According to r2SCAN meta-GGA, antimony trioxide (Sb2O3) (P63mc, #186) has a volume of 13.8 Å³/atom. In experiments on Sb2O3 (Fd-3m), the volume is 17.10 Å³/atom (diffraction).
At the MACE-MPA-0 (machine-learned potential) level, 87R-silicon carbide shows a volume of 10.6 Å³/atom. Experiment gives SiC (R3m) a volume of 10.36 Å³/atom (diffraction).
At the optB88-vdW level, carbon dioxide (CO2) (P42/mnm, #136) shows a volume of 13.6 Å³/atom. Measurements on CO2 (Pa-3) find a volume of 14.82 Å³/atom (150 K, diffraction).
At the HSE06 hybrid DFT level, Mg2Sc6O (Fm-3m, #225) shows a volume of 21.0 Å³/atom.
At the DFT (PBEsol) level, Co4Pd3Ni3 (P3m1, #156) (+1% uniaxial strain along [11-20]) shows a volume of 11.9 Å³/atom.
At the DFT (PBEsol) level, Fe5PtNi6 (Immm) shows a volume of 11.2 Å³/atom.
At the r2SCAN meta-GGA level, SnCd3Se4 (Fmmm, #69) shows a volume of 24.0 Å³/atom.
At the PET-MAD-S 1.6 (machine-learned potential) level, BaPb3 (R-3m, #166) shows a volume of 34.3 Å³/atom.
At the PET-OMat-S (machine-learned potential) level, Pt3SSe3Te2 (Cm, #8) (-1% biaxial strain in the (001) plane) (remark: doubtful: it relaxed to a cell whose proportions differ from the given one's by over 8%) shows a volume of 23.2 Å³/atom.
At the HSE06+D3 level, HfSnS4 (C2/m, #12) (-1.5% biaxial strain in the (100) plane) shows a volume of 22.8 Å³/atom.
At the HSE06+D3(BJ) level, C4H9As7 (P21/m, #11) shows a volume of 14.5 Å³/atom.
According to DFT-LDA, Hf3Si4C2Ge5 (R3m, #160) has a volume of 18.1 Å³/atom.
According to HSE06 hybrid DFT, Fr2NiH4 (I4/mmm, #139) (at 4.5 GPa) has a volume of 19.5 Å³/atom.
At the MACE-MPA-0 (machine-learned potential) level, Ti3Se4 (C2/m, #12) (at 4 GPa) shows a volume of 18.9 Å³/atom.
According to DFT (PBEsol), B2 cobalt aluminide has a volume of 11.2 Å³/atom.
According to r2SCAN+D3(BJ), ScSeCl7 (P1, #1) has a volume of 28.1 Å³/atom.